First-principles data

r²SCAN+rVV10 run on (110)-oriented La2Sb surface (I4/mmm, tetragonal) finished: surface energy = 0.9 J/m²
r²SCAN run on Sc3Ag2Zn2 (I4/mmm) finished: density = 6.16 g/cm³, energy above competing phases = 9 meV/atom, cohesive energy = 3.32 eV/atom, states at Fermi level = 0.71 per eV per atom
r²SCAN run on Nb2MoB2 (P4/mbm, tetragonal) finished: density = 8.25 g/cm³, energy above competing phases = -39 meV/atom, cohesive energy = 6.89 eV/atom, states at Fermi level = 0.26 per eV per atom
r²SCAN run on chalcopyrite CdSiAs2 (I-42d, tetragonal) finished: bulk modulus = 68 GPa
r²SCAN+rVV10 run on (0001)-oriented HgTiNbAsS2 surface (R3m, rhombohedral) finished: surface energy = 0.3 J/m²
HSE06 run on NiAs-type MgTe (P6_3/mmc, hexagonal) finished: calculated least direct gap = 2.74 eV, calculated band gap with spin-orbit coupling = 1.24 eV; vs measured: MgTe (F-43m): band gap = 3.67 eV (2 K); MgTe (phase not stated): band gap = 3.49 eV
HSE06 run on Na2MgGeO4 (C222_1, orthorhombic) finished: formation energy = -2.1 eV per atom
r²SCAN run on (0001)-oriented hexagonal Laves phase ZrAl2 surface finished: surface energy = 1.7 J/m²
evGW0 run on Zn2GaO3F (P41) finished: calculated band gap = 4.7 eV
r²SCAN+rVV10 run on ordered Sr0.5Ca0.5S (R-3m, rhombohedral) finished: density = 3.19 g/cm³, energy above competing phases = 13 meV/atom, cohesive energy = 5.05 eV/atom
r²SCAN run on (103)-oriented Nb2Re surface (I4/mmm, tetragonal) finished: work function = 4.5 eV
r²SCAN run on Hf3Os2Bi (P4/mmm, tetragonal) finished: formation energy = -0.5 eV per atom
r²SCAN+rVV10 run on ZrCl4 (P2_12_12, orthorhombic) finished: mean surface energy of the equilibrium shape = 0.18 J/m², share of the equilibrium shape on its main form of face = 39 %, flatness of the equilibrium shape = 1.89, elongation of the equilibrium shape = 1.25, sphericity of the equilibrium shape = 0.85, formation energy of a 5 nm particle = -2.084 eV per atom
r²SCAN+rVV10 run on Sr3GeO5 (P4/ncc, tetragonal) finished: elongation of the equilibrium shape = 1, flatness of the equilibrium shape = 1.04, share of the equilibrium shape on its main form of face = 37 %, mean surface energy of the equilibrium shape = 1.14 J/m², formation energy of a 5 nm particle = -2.718 eV per atom, sphericity of the equilibrium shape = 0.95
r²SCAN run on Hf2PbB3 (P-6m2) finished: magnetic moment = 0.0 μB per atom
r²SCAN run on Co2SiB2 (Immm, orthorhombic) (remark: the magnetic order is undecided) finished: magnetic moment = 0.0 μB per atom
r²SCAN run on K3W3O10 (Cmcm, orthorhombic) finished: calculated band gap = 0.0 eV
a search for surface states (r²SCAN) run on ordered Mg0.7Zn0.3O (Pmmm, orthorhombic) (remark: may differ on a face or cut of like energy) finished: calculated part of the gap that surface states fill = 0.37 eV, calculated reach of filled surface states into the gap = 0.00 eV, calculated reach of empty surface states into the gap = 0.37 eV
r²SCAN+rVV10 run on (102)-oriented ordered In0.75Al0.25N surface (I-42m, tetragonal) finished: surface energy = 1.9 J/m²
r²SCAN run on In2SeS2 (Cm, monoclinic) finished: formation energy = -0.7 eV per atom
r²SCAN+U run on Li4Be3V3O12Cl (P-43n, cubic), neutral oxygen vacancy finished: change of the net moment by a vacancy = 0.00 μB
r²SCAN run on Zr2CO (C2/c), interstitial He finished: change of the cell's net moment with one He atom added = 0.00 μB
r²SCAN run on (02-21)-oriented Ti2MnCo3 surface (R-3m, rhombohedral) finished: work function = 4.0 eV
r²SCAN+rVV10 run on InMoAs22Te12Se24 (Pm) finished: shear modulus = 18 GPa, Young's modulus = 45 GPa
r²SCAN run on (010)-oriented ordered Cs0.5Na0.5BaHgTeSeF surface (C2/m, monoclinic) finished: ionization energy = 2.6 eV
r²SCAN run on LiSr2Zn2GaN4 (Cm, monoclinic) finished: shear modulus = 66 GPa, Young's modulus = 164 GPa
r²SCAN run on LaTaNi2Si2 (P6_3/mmc, hexagonal) finished: shear modulus = 74 GPa, Young's modulus = 188 GPa
HSE06, of the electrons alone, at long wavelengths run on Ca3Ga3TaSi2O14 (P321) finished: birefringence = 0.057, refractive index = 1.768
r²SCAN run on RuIr2Ga4Sn (P-4n2, tetragonal) finished: calculated band gap = 0.0 eV
r²SCAN run on Rh6InAl4Sn (Immm) finished: magnetic moment = 0.0 μB per atom
r²SCAN run on CuNi2Te2 (Pmm2), (110) surface, no spin (remark: perhaps lowered by a distortion) finished: surface energy = 0.3 J/m²
r²SCAN run on (113)-oriented ordered Hf0.5Zr0.5IrSb surface (P-4m2, tetragonal) finished: surface energy = 1.9 J/m²